CsCl-type AlNi, ε_[111] = +1%, uniaxial by LDA → lowest Γ-point phonon frequency excluding acoustic modes (imaginary reported as negative) 304.5 1/cm
BaSrIn4P4 (space group P-3m1), on the lattice of BaSrIn4As4 by PBE → average nearest-neighbor distance 2.849 angstrom, mean bond length between the P site and its 3 nearest neighbours 2.747 angstrom
InAlSb2 (space group P-4m2) by PBEsol → theoretical density 5.027 g/cm3, average nearest-neighbor distance 2.716 angstrom, cell parameter a 4.487 angstrom, unit-cell edge length c 6.323 angstrom, mean bond length between the Sb site and its 4 nearest neighbours 2.746 angstrom
NbWAl6 (space group Cmmm) by PBEsol → V/N 15.2 Å^3/atom
MgAg2Al (space group Fm-3m) by LDA → near-Fermi-level density of states (DOS, window half-width ≈ 0.2 eV) 0.200 states/eV per atom, Fermi velocity averaged over the Fermi surface 13.53 10⁵ m/s
Te (space group P3121, trigonal) by LDA → lowest Γ-point phonon frequency excluding acoustic modes (imaginary reported as negative) 78.25 1/cm
alpha-SnS (space group Pnma, orthorhombic) by rVV10 → distance from Sn to its farthest first-shell neighbor 2.710 angstrom
ordered Sn0.5Si0.5O2 (space group P2, monoclinic), (100) biaxial strain, ε = -1.6% by MACE-MPA-0 (machine-learned potential) → V/N 14.5 Å^3/atom
AlGa5Sb6 (space group C222, orthorhombic) by PET-MAD-S 1.6 (machine-learned potential) → bulk modulus B0 49 GPa
ordered Ge0.2Si0.8C (space group P3m1, trigonal) by GFN1-xTB (tight binding) → theoretical minimum vertical band gap 3.103 eV
TiWCN (space group R3m, rhombohedral) by revPBE → theoretical bandgap energy 0.00 eV
HfZr2TiO8 (space group I-4), -2% uniaxial strain along [110] by PBEsol → V/N 10.9 Å^3/atom
CuPt-ordered InGaSb2 (space group R3m), +2% uniaxial strain along [11-20], other dimensions held by PBEsol (remark: without LO-TO splitting) → top zone-centre optical mode 198 1/cm
beta-Si3N4 (space group P63/m, hexagonal) by LDA → V/N 10.3 Å^3/atom [experimental value: volume 10.39 Å³/atom (150 K, diffraction)]
Co7Ti4Ge6 (space group Im-3m, cubic) by LDA (remark: doubtful) → near-Fermi-level density of states (DOS, window half-width ≈ 0.4 eV) 0.590 states/eV per atom
TiTaO4 (space group Cmc21) by SevenNet-l3i5 (machine-learned potential) → heat of formation -2.72 eV atom⁻¹
BaB2ZrO6 (space group R-3, rhombohedral), +2% (0001) biaxial strain, out-of-plane dimension fixed by PBEsol → average nearest-neighbor distance 1.604 angstrom, minimum distance from O to its nearest neighbors 1.384 angstrom, distance from O to its farthest first-shell neighbor 1.384 angstrom
InAs, (110) biaxial strain, ε = +1.5% by SevenNet-l3i5 (machine-learned potential) → lowest Γ-point phonon frequency excluding acoustic modes (imaginary reported as negative) 191.8 1/cm
FeLiH4 (space group Cmmm, orthorhombic) by PBEsol → near-Fermi-level density of states (DOS, window half-width ≈ 0.2 eV) 0.435 states/eV per atom, spin polarisation in the vicinity of the Fermi level -86.14 %, largest atomic spin magnetic moment 1.680 Bohr magnetons
S (space group P3221, trigonal), (0001) biaxial strain, ε = -0.75% by r²SCAN+D3(BJ) → theoretical bandgap energy 2.19 eV [experimental value: unstrained S (Fddd): band gap 2.5 eV]
PbGe5 (space group C2/m, monoclinic) by LAK → near-Fermi-level density of states (DOS, window half-width ≈ 0.4 eV) 0.155 states/eV per atom
NiCoFe2 (space group P4/mmm, tetragonal), -2.25% (001) biaxial strain, out-of-plane dimension fixed by PBE → average nearest-neighbor distance 2.424 angstrom, minimum distance from Co to its nearest neighbors 2.422 angstrom, distance from Co to its farthest first-shell neighbor 2.842 angstrom
Mn3CrTe4 (space group C2/m, monoclinic) by r2SCAN → net magnetic moment μ 0.12 μB per atom
Al2TeSe (space group P63mc) by LDA → heat of formation -0.51 eV atom⁻¹